With HSE06, we obtain for Ti2NbSSe5 (P3m1, No. 156) ((0001)-plane biaxial strain: +3%, cell clamped out of plane) a calculated band-gap energy of 0.0 eV.
Calculations on AlPd4La (Cmmm, No. 65) with r²SCAN-L yield a ΔEf of -0.8 eV atom⁻¹.
Calculations on Ba2LaTaO6 (R-3) with PBEsol yield a ΔEf of -3.2 eV atom⁻¹.
With HSE06, we obtain for Pd5NiC2 (C2, No. 5) a volume per atom of 13 Å³ per atom.
With HSE06+BSE, we obtain for Mo2InKO8 (P-3m1, No. 164) (at the lattice parameters of RbInMo2O8) a lowest direct exciton binding energy of 2.481 eV, an EX (lowest bright state) of 3.926 eV and a refractive index at λ = 589 nm from the Bethe–Salpeter equation of 1.800.
Calculations on In4AgTi5 (P4/mmm, No. 123) with PBEsol yield a volume per atom of 18 Å³ per atom.
Calculations on Pb2AlNbO6 (Fm-3m) with HSE06 yield a calculated band-gap energy of 3.7 eV.
Calculations on C8H10P2 (P2_1/c, No. 14) with PBEsol+D3(BJ) (remark: doubtful) yield an electron effective mass of 1.87 m₀.
With PBEsol, we obtain for Co6Mn5Ge (Immm, No. 71) (under uniaxial strain of -1% in the [001] direction) an a-axis lattice constant of 3.977 Å, a b-axis lattice constant of 5.669 Å, a c-axis lattice parameter of 11.84 Å, a ρ of 8.723 g/cm3, an average nearest-neighbor distance of 2.420 Å and a minimum first-shell distance around Co of 2.415 Å.
With PBEsol, we obtain for Ag8Cd (I4/mmm) a ΔEf of 0.0 eV atom⁻¹.
With PET-OMat-S (machine-learned potential), we obtain for AgNb3 (P4/nmm, No. 129) (remark: without LO-TO splitting) a highest Γ-point phonon frequency of 217 cm⁻¹.
With HSE12s, we obtain for Ni16RuCo (C2/m, No. 12) (at the lattice parameters of CoRuCu16) (remark: doubtful: the run may have ended in a false, metastable or unconverged electronic or spin state) a magnetization M of 1.1 Bohr magnetons per atom.
Calculations on Au4Ni3 (I4/mmm, No. 139) with PBEsol yield an a-axis lattice constant of 2.846 Å, a ρ of 16.15 g/cm3, an average nearest-neighbor distance of 2.557 Å and a minimum first-shell distance around Au of 2.625 Å.
Calculations on NiKCl3 (Pm-3m, No. 221) with LAK (remark: not the ground state; doubtful) yield a N(E) within ~0.2 eV of EF of 0.334 states/eV per atom.
Calculations on AlFe2Mn (P4/mmm, No. 123) (at the lattice parameters of MnFe2Ga) with HSE06 yield a magnetization M of 2.4 Bohr magnetons per atom. In experiments on unstrained AlFe2Mn (Fm-3m), the saturation moment per atom is 0.295 μB (spontaneous magnetisation).
Calculations on SnSi6C7 (Imm2, No. 44) with evGW0@r²SCAN yield a calculated band-gap energy of 1.6 eV.
With HSE06, we obtain for PbMnSc (Pnma, No. 62) (remark: doubtful: it includes the strain energy of another functional's geometry) a ΔEf of -0.2 eV atom⁻¹.
Calculations on W3BC3 (Imm2) (on the lattice of V3BC3) with HSE06 yield a N(E) within ~0.2 eV of EF of 0.256 states/eV per atom.
Calculations on ZnNiRhHf (I-4m2, No. 119) with r2SCAN yield a calculated band-gap energy of 0.0 eV.
With HSE06, we obtain for MoLaN3 (P2_1/m, No. 11) (under biaxial strain of +2% in the (001) plane) a volume per atom of 17 Å³ per atom.
Calculations on C7H6P2 (P2_1, No. 4) with HSE06+D3 (remark: doubtful) yield an electron effective mass of 2.94 m₀.
With HSE06, we obtain for Au2SnGeP4 (I-42m, No. 121) (remark: doubtful: it includes the strain energy of another functional's geometry) a ΔEf of 0.0 eV atom⁻¹.
With LDA, we obtain for chalcopyrite InCuS2 (I-42d, No. 122) (remark: doubtful: the gap is so narrow that the bands may be crossed or inverted) a calculated band-gap energy of 0.1 eV. In the lab, it shows a band gap of 1.5 eV (optical absorption and thermoreflectance).
Calculations on TaRb2Br6 (Fm-3m, No. 225) with SevenNet-l3i5 (machine-learned potential) yield a speed of sound (longitudinal, polycrystalline) of 1.876 km/s, a vt (polycrystal) of 0.964 km/s and an elastic Debye temperature θD of 97.28 K.
With r2SCAN, we obtain for Pb2CdBeAs4 (I-4, No. 82) (under uniaxial strain of -2.4% in the [110] direction) a c-axis lattice parameter of 12.22 Å, a ρ of 6.615 g/cm3, an average nearest-neighbor distance of 2.426 Å, a minimum first-shell distance around Cd of 2.625 Å, a largest Cd–ligand distance in the first coordination shell of 2.628 Å and an average strain perpendicular to the loading direction of 0.632 %.
Calculations on Al2In3PSb4 (Cm, No. 8) (+4.5% [010]/[001] shear strain) with r2SCAN yield a calculated direct band gap of 0.544 eV.
With HSE06+D3, we obtain for SnTi2HfS8 (P3m1, No. 156) (3 GPa) an a-axis lattice constant of 3.479 Å, a c-axis lattice parameter of 22.56 Å, a ρ of 4.559 g/cm3, an average nearest-neighbor distance of 2.461 Å, a minimum first-shell distance around Hf of 2.495 Å and a largest Hf–ligand distance in the first coordination shell of 2.497 Å.
With r2SCAN, we obtain for β-Zn2V2O7 (C2/m) a volume per atom of 12 Å³ per atom. Measurements on it find a volume of 12.71 Å³/atom (diffraction).
Calculations on VMn2Ge (P4/mmm) (+2.4% biaxial strain in the (100) plane, other dimensions held) with LDA yield a N(E) within ~0.2 eV of EF of 0.850 states/eV per atom, a Fermi-surface average of vF of 2.175 10⁵ m/s, a spin polarization around the Fermi energy of -63.89 % and a highest spin moment of any atom of 0.637 Bohr magnetons.
Calculations on Sc3P2Bi (P6_3/mmc, No. 194) (under uniaxial strain of -1.5% in the [0001] direction) with PBEsol yield a volume per atom of 20 Å³ per atom.
With rVV10, we obtain for CS14 (R-3m) (at 2 GPa) a directionally averaged hole effective mass (harmonic mean) of 3.252 m₀.
With PBEsol, we obtain for VRhAuZn (I-4m2) a ρ of 12.24 g/cm3, an average nearest-neighbor distance of 2.694 Å, an a-axis lattice constant of 3.892 Å, a c-axis lattice parameter of 7.452 Å and a V-site bond length averaged over the 12 nearest neighbours of 2.714 Å.